* HfPdSi (space group Pnma): PET-OMAD-S (machine-learned potential) volume 15.8 Å^3/atom [experimental value: volume = 16.05 Å³/atom (diffraction)]
* Ta4Cr3 (space group I4/mmm): HSE06 formation energy 0.37 eV per atom
* V2MoO8 (space group Cmm2), -1% isotropic strain within the (001) plane: r²SCAN (remark: doubtful: two programs disagree under PBEsol) c-axis length 4.237 angstrom, shortest bond length from V to its first coordination sphere 1.577 angstrom, out-of-plane strain ε_⊥ for the (001) orientation 2.240 % [experimental value: V2MoO8 (Cmm2): a = 3.62, b = 19.4, c = 4.13 Å (diffraction, on the paper's own axes)]
* GaInAsSb (space group P3m1): r²SCAN volume 28.7 Å^3/atom
* Li4CaAs2 (space group R-3m): PBEsol mean long-wavelength refractive index 2.952
* Ti2Cu3Ga (space group R-3m), on the lattice of Sc2Cu3Ga: r2SCAN+D3(BJ)-ATM DOS within ~0.2 eV of E_F 0.537 states/eV per atom, spin polarisation near the Fermi level -8.29 %, highest spin magnetic moment among all atomic sites 1.283 μB
* Pt2B (space group P4/mmm): r²SCAN ρ 17.14 g cm⁻³, mean nearest-neighbour (NN) spacing 2.328 angstrom, lattice constant a 3.799 angstrom, c-axis length 2.692 angstrom, mean Pt-site bond distance (CN = 15) 2.963 angstrom
* Rb2HgSiSe4 (space group I-42m): PBEsol formation energy -0.76 eV per atom
* Sr2Cd2SiGe (space group P4mm), same cell size and shape as Sr2Mg2SiGe: r²SCAN (remark: doubtful) resistivity ρ at 300 K 70.2 uOhm cm
* ordered Mg0.5Cd0.5Te (space group Pm): PET-MAD-S 1.6 (machine-learned potential) volume 35.1 Å^3/atom
* Ba2AlBiO6 (space group Fm-3m): SCAN (remark: doubtful) reciprocal of the direction-averaged inverse hole effective mass 0.994 m₀
* In3BiTa4O16 (space group P1): PBEsol bulk elastic modulus 152 GPa
* GaAl2P3 (space group P3m1), -3.6% biaxial (0001) strain at constant perpendicular cell length: HSE06 computed band gap 1.92 eV
* Nb8In (space group Fmmm): PBEsol elastic Debye temperature θ_D 317.4 K
* Cu3Ag (space group I4/mmm), same cell size and shape as Cu3In: r²SCAN (remark: without LO-TO splitting) ω_max(Γ) 193 cm-1
* W5Au (space group Cmmm): HSE06 volume 16.0 Å^3/atom
* Hg3Cu (space group I4/mmm): PBEsol DOS within ~0.2 eV of E_F 0.346 states/eV per atom
* CsKNaAu3Bi2 (space group R3m): r2SCAN+SOC volume 31.2 Å^3/atom
* B6P (space group R-3m): PBEsol (remark: without LO-TO splitting) ω_max(Γ) 1059 cm-1
* CdZn3SeTe3 (space group R3m), under an applied pressure of 4 GPa: Hartree-Fock+SOC computed minimum direct band gap 7.695 eV
* Ba2BeN2 (space group I4/mmm), -0.75% uniaxial strain along [100]: DD-RSH-CAM+SOC computed band gap 2.05 eV
* AlB2-type LuB2 (space group P6/mmm): HSE06 DOS within ~0.4 eV of E_F 0.218 states/eV per atom
* ceria (ceric oxide), shear strain of +4.5% between the [001] and [110] directions: r2SCAN+D3(BJ) frequency of the lowest Γ-point optical mode (negative values denote imaginary frequencies) 264.5 cm-1, mean electronic dielectric constant ε_∞ 6.873, mean long-wavelength refractive index 2.622 [experimental value: unstrained CeO2 (fluorite, Fm-3m): electronic permittivity = 5.31, refractive index = 2.2 (infrared)]
* Cs2SeF2Br2Cl2 (space group Fmmm): PBEsol electron effective mass m* 0.66 m₀